Na2ZnO2 in Ibam (compare: structure) was studied in GGA-PBE, where its volume in PBE equals 13.75 Å³ per atom and its formation energy in PBE equals -1.342 eV per atom. In experiments on Na2ZnO2 (phase not stated), the formation enthalpy is -1.63 eV/atom (298 K). Within r²SCAN, VTe2 in R3m is found to have a largest atomic moment of 1.25 μB, a magnetisation of 0.00 T and a lead of parallel spins over the best other order of -2 meV per magnetic atom. Within r²SCAN, TiVSi in Pnma is found to have a bulk modulus of 172 GPa. Within HSE, CsNa2AuO2 in Pnnm is found to have a theoretical least direct gap of 3.19 eV. Within r²SCAN, Cs2CuSb in Cmcm (temperature: 600, doping: 20) is found to have a complexity factor with 10²⁰ electrons per cm³ at 600 K of 5.8, a ratio of the best axis's peak power factor with electrons at 600 K to the worst axis's at that doping of 2.4, a complexity factor with 10²⁰ holes per cm³ at 600 K of 0.7 and a ratio of the best axis's peak power factor with holes at 600 K to the worst axis's at that doping of 9.2. Ba2PbI6 in P-62m was studied in r2SCAN+rVV10, where its density equals 5.87 g/cm³, its energy above competing phases equals 14 meV/atom and its cohesive energy equals 3.44 eV/atom. LiReMn2H6 in Fm-3m was studied in harmonic phonons (r2SCAN+rVV10, with PBE+U's Born charges), where its lowest optical phonon at Γ (negative if imaginary) by r2SCAN equals -549 cm⁻¹, its highest phonon at Γ without the LO shift by r2SCAN equals 2273 cm⁻¹, its lowest phonon among the waves that double the cell (negative if imaginary) by r2SCAN equals -537 cm⁻¹, its most imaginary phonon (negative, or 0 if there is none) by r2SCAN equals -549 cm⁻¹ and its top of the phonon spectrum by r2SCAN equals 2273 cm⁻¹. Within r²SCAN, NpPt2Si2 in I4/mmm is found to have a density of 12.69 g/cm³, an energy above competing phases of 65 meV/atom, a cohesive energy of 5.97 eV/atom and a states at Fermi level of 0.42 per eV per atom. Mn2NbN3 in Cc was studied in r²SCAN, where its net magnetic moment equals 0.0 μB/atom. Within r²SCAN, Rb2FeO3 in Cmcm is found to have a net magnetic moment of 0.0 μB/atom. Within GGA-PBE, CsLaCdTe3 in Cmcm is found to have a formation energy of -1.2 eV/atom. La3HfSb2As3 in P63/mcm was studied in r²SCAN, where its density equals 7.40 g/cm³, its energy above competing phases equals 17 meV/atom, its cohesive energy equals 4.94 eV/atom and its states at Fermi level equals 0.27 per eV per atom. Within HSE, RhPSe in Pmn21 is found to have a theoretical band gap of 0.6 eV. Within HSEsol, SrCaP2Se6 in R3 is found to have a formation energy of -1.0 eV/atom. Cu2SiTe3 in Cc was studied in r²SCAN, where its formation energy equals -0.1 eV/atom. Co3Zn5Ga4 in P4/mmm was studied in r²SCAN, where its volume equals 13 Å³/atom. Within HSE, double perovskite Ba2MgUO6 is found to have a net magnetic moment of 0.0 μB/atom. BaMo6S8 in R-3 was studied in GGA-PBEsol, where its volume equals 19 Å³/atom. Measurements on BaMo6S8 (R-3) find a volume of 19.54 Å³/atom (177 K, diffraction). Na2AgBr3 in P-3m1 was studied in PBEsol, harmonic, where its lowest optical phonon at Γ (negative if imaginary) by PBEsol equals 28 cm⁻¹, its highest phonon at Γ without the LO shift by PBEsol equals 204 cm⁻¹, its lowest phonon among the waves that double the cell (negative if imaginary) by PBEsol equals 14 cm⁻¹, its most imaginary phonon (negative, or 0 if there is none) by PBEsol equals 0 cm⁻¹, its top of the phonon spectrum by PBEsol equals 207 cm⁻¹ and its mean phonon frequency by PBEsol equals 99 cm⁻¹. BaFe2Se2S2 in Cm was studied in r2SCAN linear response, Monte Carlo, where its Néel temperature by linear response equals 403 K. NaScF4 in C2/c was studied in r²SCAN, where its net magnetic moment equals 0.0 μB/atom. Sb4Se3 in R-3m was studied in GGA-PBE, where its formation energy equals -0.2 eV/atom. Within HSE, CsBaInThTe5 in Cmc2_1 is found to have a theoretical band gap of 1.6 eV. Within r2SCAN+U, PbMnF6 in R-3 (remark: the magnetic order is undecided) is found to have a largest atomic moment of 2.51 μB, a magnetisation of 0.30 T and a lead of parallel spins over the best other order of -0.3 meV per magnetic atom. Zn2TaN3 in R-3m was studied in HSE, where its net magnetic moment equals 0.0 μB/atom. Within r²SCAN, K2CrO4 in C2/m is found to have a density of 2.77 g/cm³, an energy above competing phases of 9 meV/atom and a cohesive energy of 4.50 eV/atom. As measured, K2CrO4 (orthorhombic, Pnma) has a density of 2.732 g/cm³ (291 K). Within r2SCAN+rVV10, PbAu2S2 in P21/c is found to have a theoretical band gap of 1.5 eV. Li2TiN2 in P4_2/nmc was studied in r²SCAN, where its formation energy equals -1.2 eV/atom. Within PBEsol+U+V (U and V by linear response), LiNi2CrO4 in P-1 (element: Ni) is found to have a band gap by PBEsol+U+V of 1.96 eV. Within r²SCAN, K2NiSn3As4 in P-3m1 is found to have a volume of 26 Å³/atom. Within r²SCAN, Co3GeO6 in R3 is found to have a net magnetic moment of 0.0 μB/atom. hexagonal CsNiF3 in P63/mmc was studied in r2SCAN+U+rVV10 (remark: the magnetic order is undecided), where its net magnetic moment equals 0.4 μB/atom. In experiments on CsNiF3 (phase not stated), the saturation moment per atom is 0.12 μB (4.2 K, not the form ordering near 2.7 K).